* B5N2As3 (R3m), at 3 GPa: HSE06 (remark: doubtful) calculated smallest direct gap 0.426 eV
* ordered Rb2Te0.5Se0.5 (P4/mmm): DD-PBE0 calculated smallest direct gap 3.680 eV
* ZnAg2SiO4 (Pc), +3% biaxial strain in the (001) plane, other dimensions held: HSE06 calculated smallest direct gap 2.215 eV, energy relative to the unstrained cell 15.41 meV/atom, mean in-plane stress, positive in tension 5.868 GPa
* KScO2 (P63/mmc): HSE06 calculated smallest direct gap 6.028 eV
* La2Zr2O7 (lanthanum zirconate) (C2/m), on the lattice of Y2Zr2O7: HSE06 calculated smallest direct gap 5.539 eV
* cubic aluminum antimonide, +2% uniaxial strain along [110]: HSE06 calculated smallest direct gap 2.102 eV, energy relative to the unstrained cell 3.037 meV/atom, uniaxial stress, positive in tension 1.667 GPa [experiment: unstrained AlSb (zincblende, F-43m): smallest direct gap 2.3 eV (0 K, at zone centre)]
* ZnTiO3 (zinc metatitanate) (P-1), -1% biaxial strain in the (001) plane: PBEsol+U calculated smallest direct gap 3.876 eV [experiment: unstrained ZnTiO3 (R-3): band gap 3.06 eV]
* InGaN2 (P-4m2): HSE06 calculated smallest direct gap 1.380 eV [experiment: In0.5Ga0.5N (alloy, wurtzite, P63mc): band gap 1.75 eV (film, 295 K, optical absorption)]
* rock-salt NaCl (Fm-3m), +1.6% biaxial strain in the (110) plane: GGA-PBEsol calculated smallest direct gap 4.862 eV [experiment: unstrained NaCl (Fm-3m): band gap 8.9 eV]
* Al2InScN4 (Cm): PBE0 calculated smallest direct gap 4.158 eV
* stannite-type CdCu2GeTe4, at 1 GPa: HSE06 calculated smallest direct gap 0.806 eV
* ordered Mg0.75Zn0.25O (Imm2), at 4 GPa: GGA-PBEsol calculated smallest direct gap 2.817 eV
* PbLi2Te3 (Imm2): HSE06 calculated smallest direct gap 0.824 eV, hole mass (harmonic mean over directions) 0.442 m_e
* AlInN2 (P-4m2), +3% uniaxial strain along [100]: optB88-vdW calculated smallest direct gap 0.936 eV [experiment: Al0.5In0.5N (alloy, wurtzite, P63mc): optical gap 2.56 eV (film, sputtered on sapphire, degenerate n-type 10^20-10^21 cm-3, Burstein-Moss shifted)]
* Pb3Se2Te (P21/m): HSE12s calculated smallest direct gap 0.861 eV
* ordered AlP0.6As0.4 (C2), on the lattice of Ga5P3As2: HSE06 calculated smallest direct gap 2.591 eV
* CdNa2STe (P3m1), +1.12% shear strain between [1-100] and [0001]: SOGGA calculated smallest direct gap 1.349 eV
* Sc2Sr2O5 (C2/m), at 2.5 GPa: mBJ calculated smallest direct gap 4.950 eV
* Al2MgBa2As4 (C2/m): r²SCAN calculated smallest direct gap 0.907 eV
* ordered Si0.5Ge0.5 (P-3m1), -0.75% biaxial strain in the (0001) plane: GGA-PBEsol (remark: doubtful: the gap is so narrow that the bands may be crossed or inverted) calculated smallest direct gap 0.142 eV
* HgMg3Se2Te2 (P3m1), on the lattice of Cd3HgSe2Te2: HSE06 calculated smallest direct gap 1.281 eV
* AlInSbBi (Pmm2), -1.6% biaxial strain in the (010) plane: PBE0 (remark: doubtful: the run may have ended in a false, metastable or unconverged electronic or spin state) calculated smallest direct gap 0.341 eV
* InAg2BS4 (I-4): GW (G0W0@r²SCAN) calculated smallest direct gap 2.317 eV
* ordered Mg0.25Cd0.75S (P-43m), -0.8% biaxial strain in the (001) plane: DD-PBE0 calculated smallest direct gap 2.969 eV
* HgCu2SiSe2Te2 (C2): evGW0@r²SCAN calculated smallest direct gap 0.343 eV
* Cd3Sn2SSe4 (R3m), on the lattice of Sn2Ge3SSe4: HSE06 (remark: doubtful) calculated smallest direct gap 1.227 eV
* Ga6AlAsSb6 (Imm2), +1% uniaxial strain along [100], other dimensions held: HSE06 calculated smallest direct gap 0.868 eV, energy relative to the unstrained cell 0.957 meV/atom, uniaxial stress, positive in tension 1.082 GPa
* Cd3S2Se (Cmc21): GW (G0W0@r²SCAN) calculated smallest direct gap 2.009 eV
* Al2GaP2Sb (I-4m2): rSCAN calculated smallest direct gap 1.333 eV
* MgAlGaSnAs4 (I-4), at 3 GPa: HSE06 calculated smallest direct gap 1.786 eV
* WCd2MgO6 (R3): LDA calculated smallest direct gap 2.496 eV
* SO3 (sulfuric anhydride) (P21/c), +3% biaxial strain in the (010) plane, other dimensions held: evGW@r²SCAN calculated smallest direct gap 10.51 eV